Calculated properties

PBE gives ordered Mg₀.₅Zn₂.₅As₂ in P4̄2m (on the lattice of MgCd5As4) a ⟨d_NN⟩ of 2.757 Å and an average Zn-site bond length (4 nearest neighbors) of 2.769 Å.

GW (G0W0@PBE) gives tetragonal lead titanium oxide (-0.8% biaxial strain in the (110) plane) a calculated minimum direct energy gap of 3.887 eV.

PBEsol gives potassium metasilicate in Cmc2₁ (remark: without LO-TO splitting) an ω_max(Γ) of 985 cm^-1.

LDA gives lanthanum yttrium oxide in P3̄m1 (+1.2% biaxial strain in the (0001) plane) a strain component in the direction normal to (0001) of -1.682 %.

PBE predicts that NaBiSSe in I41md has a unit cell dimension a of 5.821 Å, a cell length c of 12.06 Å, a mass per unit volume of 5.576 g cm⁻³, a ⟨d_NN⟩ of 2.860 Å, a shortest bond length from S to its first coordination sphere of 2.809 Å and a longest S bond length in the first coordination shell of 3.035 Å.

PBE gives LiIn in Pm-3m a B_0 of 33 GPa. Measurements on it find a bulk modulus of 46 GPa (β-brass type, high-pressure phase, zero-pressure value from compression data).

r²SCAN predicts that ordered Ge₀.₂₅Si₀.₇₅ in Pmm2 (remark: doubtful) has a m_e* of 0.34 m₀.

r²SCAN gives 14H-silicon carbide (+0.8% uniaxial strain along [1-100]) a mean atomic volume of 10.4 A^3/atom. In the lab, unstrained SiC (P3m1) shows a volume of 10.35 Å³/atom (diffraction).

MACE-MPA-0 (machine-learned potential) predicts that Sr₂InPO₆ in P4/mmm has a B_0 of 120 GPa.

SevenNet-l3i5 (machine-learned potential) gives ordered Hf₀.₄Zr₀.₆O₂ in R3̄m (remark: without LO-TO splitting) an ω_max(Γ) of 608 cm^-1.

MACE-MPA-0 (machine-learned potential) gives Mg₃Sb₂P₄ in P4̄3m (+1.2% biaxial strain in the (001) plane) a lowest zone-center optical phonon frequency (negative if imaginary) of 90.06 cm^-1.

PBE predicts that MnRu2Co in Imm2 has an electronic density of states near the Fermi level (within about 0.2 eV) of 1.186 states/eV per atom, an average v_F of 2.598 10⁵ m/s, a spin polarization ratio near the Fermi energy of 4.14 % and a maximum atom-resolved spin moment of 2.687 μ_B.